Computed values

## Cd3 Mg1 S2 Se2 (R3m), (0001) in-plane biaxial strain of +1%
HSE06 results
strain perpendicular to the (0001) plane: -0.787 %

## Al2 Ba1 O4 (Ama2)
r²SCAN+D4 results
cell volume per atom: 14.7 Å³ per atom
measured: Al2 Ba1 O4 (P6322): volume = 14.88 Å³/atom (diffraction)

## K1 Na1 O4 Sb2 (C2)
PBEsol results
remark: doubtful: the cell and its end members may not have kept one structure
energy of mixing ΔE_mix (reference states: KSbO₂ and NaSbO₂, both in space group C2/c): 14.79 meV atom⁻¹

## O12 Si2 Y5 (C2/m)
r2SCAN results
cell volume per atom: 12.1 Å³ per atom

## Cl1 I1 Tl2 (Amm2), (001) in-plane biaxial strain of +0.5%
r²SCAN+rVV10 results
remark: without LO-TO splitting
highest-frequency Γ mode without LO–TO splitting: 107 1/cm

## As1 Ga1 In1 Sb1 (P4mm), (001) in-plane biaxial strain of -0.75%
LDA results
mean density of states in a window of roughly ±0.2 eV centred on EF: 0.370 states/eV per atom
average vF: 8.071 10⁵ m/s
E(ε) − E(0): 0.969 meV atom⁻¹
⟨σ∥⟩ (tension positive): -0.785 GPa

## Al1 Pd3 Pt4 (I4/mmm)
r²SCAN+D3(BJ)-ATM+SOC results
cell volume per atom: 14.7 Å³ per atom

## Au1 Hf4 Zn1 (Cmmm)
PBEsol results
remark: without LO-TO splitting
highest-frequency Γ mode without LO–TO splitting: 163 1/cm